Calculated properties

Q: What does DFT-HSE06 give for Fe₂Cr₃O₁₂ (iron chromium oxide) (space group P2₁/c) (remark: not the ground state)?
A: The max. atomic spin moment ms is 4.161 μB.

Task: estimate the DFT-r2SCAN result for InB₃P₃As (space group Cm).
Answer: shortest B–neighbor distance in the first coordination shell 1.953 Å and distance from boron to the furthest atom in its first coordination sphere 2.290 Å

Q: What does PET-OMat-S (machine-learned potential) give for intermetallic SrCd₅ (space group F4̄3m) (remark: without LO-TO splitting)?
A: The highest phonon wavenumber at q = 0 (without LO–TO splitting) is 159 cm⁻¹.

Q: What does rVV10 give for C₁₈H₂₂N₂O₄ (space group P1̄)?
A: The cell volume per atom is 9 Å³/atom.
As measured, C18H22N2O4 (P-1) has a volume of 9.14 Å³/atom (293 K, diffraction).

Q: What does DFT-r2SCAN give for Zn₄P₆N₁₂S (space group I4̄3m) (uniaxially strained by -3% along [111])?
A: The theoretical smallest direct gap is 4.922 eV.

Task: estimate the DFT-HSE06 result for LuNiSi (lutetium nickel silicide) (space group I4₁md).
Answer: compression modulus 120 GPa

Task: estimate the PBEsol+DMFT result for intermetallic RuIr₈ (space group I4/mmm) (uniaxially strained by -3% along [100]).
Answer: theoretical bandgap 0.0 eV

Q: What does DFT-PBEsol give for intermetallic Ti₃Ir (space group Fm3̄m) (remark: not the ground state)?
A: The net magnetic moment μ is 0.1 μB per atom.